Crystal; Symmetry; System; Functional; Volume [Å³ per atom]; measured
hexagonal close-packed palladium; -; pressurized to 4.5 GPa; AM05; 14; Pd (Fm-3m) at ambient pressure: volume 14.71 Å³/atom (diffraction)
monoclinic K4LiAlF8; C2/m; -; PET-MAD-S 1.6 (machine-learned potential); 14; -
trigonal In2GaP2Bi; P3m1; -; r²SCAN; 28; -
monoclinic HfTaSi4; P2/c; -; GGA-PBEsol; 15; -
trigonal Ge5Sn3; P3m1; ε_biax = -3% in the (11-20) plane; PBE+D3; 27; -
AgAl5Se8; F-43m; -3% biaxial strain in the (001) plane; MACE-MPA-0+D3(BJ) (machine-learned potential); 21; -
tetragonal GaAlP2; P-4m2; ε_biax = +1% in the (001) plane; rSCAN; 21; -
orthorhombic HfTiO4 (hafnium titanate); Pnc2; ε_biax = -2.4% in the (001) plane; RPBE; 12; -
L12 scandium trialuminide; Pm-3m; pressurized to 8 GPa; GGA-PBE; 16; -
orthorhombic Pt10In2CS; Pmmm; pressurized to 6 GPa; PET-MAD-S 1.6 (machine-learned potential); 15; -
orthorhombic SbNbSe4; Cmmm; -; PET-MAD-S 1.6 (machine-learned potential); 27; -
orthorhombic NaMnAsO4; Pnma; -; PBE+U; 13; volume 12.76 Å³/atom (diffraction)